Compound; Space group; System; Theory; Remark; Result; lab value
Sc4C3; I-43d; wavelength: 850, thickness: 800, diameter: 10, bias: 2.8, gap: HSE06, bands: hse06, electron mobility: 120; a device simulation on DFT inputs; with an input set by hand; μe in the photodiode 120.0 cm² V⁻¹ s⁻¹; -
AgSbTe2; R-3m; (01-15) surface; r²SCAN+rVV10; perhaps lowered by a distortion; γ_surf 0.4 J m⁻²; -
Ba5As3; P63/mcm; -; r²SCAN; -; "highest Γ-point phonon frequency without LO–TO splitting 141 1/cm; frequency of the lowest-lying optical mode -26 1/cm"; -
Ga3ZnMg3; C2/m; -; GGA-PBEsol; -; cell volume per atom 19 Å³ per atom; -
TbNiSO7H3; Pnma; -; r²SCAN+DMFT at 600 K with no U on the anions, paramagnetic, at long wavelengths; -; long-wavelength refractive index from DMFT 1.726; -
GaInTe; P3m1; -; the Boltzmann equation for a metal (on r²SCAN's electron-phonon coupling, with PBEsol's spin-orbit correction); -; "electronic mean free path ℓ at T = 300 K from r²SCAN, with any spin–orbit coupling correction included 7.4 nm; ρph(300 K) from r2SCAN with any SOC correction 30.32 μΩ cm; r2SCAN resistivity of a square wire of width 8 nm at 300 K, including any spin-orbit correction 47.4 μΩ cm; Drude relaxation time at 300 K (r2SCAN, with any spin-orbit correction) 6.9 fs; ratio of the largest to the smallest principal resistivity 1.36; minimum eigenvalue of the electron-phonon resistivity tensor ρe-ph at 300 K 24.99 μΩ cm"; -
Ti7Ga2O6; C2/m; -; r²SCAN+DMFT at 600 K with no U on the anions; -; "DMFT optical conductivity integrated up to 0.5 eV, normalized to the band-structure value 105 %; DMFT-calculated visible light transmission (VLT) through a 10 nm metal layer 38 %; solar absorptance αs of a planar surface (DMFT) 49.5 %; optical absorption coefficient α at λ = 5000 nm (DMFT) 16.1 per μm; 5000 nm optical reflectivity within DMFT 73 %; band gap in the paramagnetic state (DMFT optics) 0.0 eV"; -
MgCu2SiS4; Pmn21; -; r²SCANh; -; cell volume per atom 19 Å³ per atom; volume 18.83 Å³/atom (293 K, diffraction)
Zn4MgS5; I-4; -; r²SCAN; -; compression modulus 74 GPa; -
rhombohedral lead niobate; R3m; -; r²SCANh; -; "calculated smallest direct gap 3.95 eV; calculated electronic band gap Eg with SOC included 3.88 eV; calculated density 6.59 g/cc; E_hull (compound itself excluded from the hull) 7 meV/atom"; density 6.48 g/cm³ (changbaiite)
HfZr3O; Pm-3m; -; GGA-PBEsol; -; formation energy per atom -1.2 eV per atom; -
LaNiCl; P-3m1; temperature: 300; Boltzmann equation in r²SCAN+rVV10; -; "r2SCAN BTE lattice thermal conductivity at 300 K, averaged over x, y and z 3.04 W/(m·K); r2SCAN+vdW average phonon linewidth-to-frequency ratio at 300 K 2.3 %; ratio of coherence conductivity κc to total lattice thermal conductivity κL at 300 K (BTE with the r2SCAN functional) 3.00 %"; -
AgSbTe; C2/m; (201) surface; r²SCAN; -; γ_surf 0.2 J m⁻²; -
TaCsSBr4; C2; -; r²SCAN with independent particles and HSE06's gap, at 589 nm; -; "birefringence at 589 nm (if below the direct band gap) 0.089; refractive index n at 589 nm (below the direct band gap) 2.08"; -
Nb2ZrC2; Immm; -; r²SCAN; -; "unscreened plasma frequency ωp from the r²SCAN functional 4.10 eV; electrical resistivity of a square nanowire 8 nm wide at 300 K (r2SCAN) 21.1 μΩ cm; phonon-limited resistivity at 77 K from the Ziman formula (r2SCAN) 1.69 μΩ cm; electron transport lifetime τtr at 300 K (Drude model, r2SCAN) 16.5 fs; r2SCAN phonon-limited TCR at 300 K 0.443 % per K; ratio of the largest to the smallest principal resistivity calculated with r2SCAN 3.60"; -
Au4MgSc3; R-3m; (11-20) surface; r²SCAN; -; work function 3.8 eV; -
Ga6Cu3Ca2; R-3c; -; r²SCAN; -; "width of the spectral range with hyperbolic behavior 0.00 eV; C*ab 2; lightness L* 84; a* 0.00; CIELAB b* -2; minimum plasma frequency over polarization directions 3.03 eV"; -
Heusler Co2MnSi; Fm-3m; -; r²SCAN; -; compression modulus 238 GPa; -
CaMg3C4O12; R32; -; r²SCAN; -; largest eigenvalue of κ_lat (r2SCAN, phonon BTE, T = 300 K) 3.29 W/(m·K); -
Ni6Sc12Si; Im-3; -; r²SCAN; -; net magnetic moment μ 0.0 μB per atom; -
orthorhombic beryllium silicon nitride; Pna21; -; TASK; -; calculated offset of the lowest direct gap above the band gap from the TASK meta-GGA 0.16 eV; -
ThBa2O4; Pbam; (101) surface; r²SCAN; -; γ_surf 0.8 J m⁻²; -
hexagonal tungsten bronze-type aluminum trifluoride; -; -; r²SCAN; -; largest eigenvalue of κ_lat (r2SCAN, phonon BTE, T = 300 K) 13.92 W/(m·K); -
Ga2Sc5Sb; I4/mcm; -; r²SCAN+rVV10; -; "largest atomic magnetic moment 0.30 μ_B; net magnetization 0.14 T; Fermi-level spin polarization magnitude 69 %; energy gain of the FM state over the most stable alternative spin configuration 9 meV per magnetic atom"; -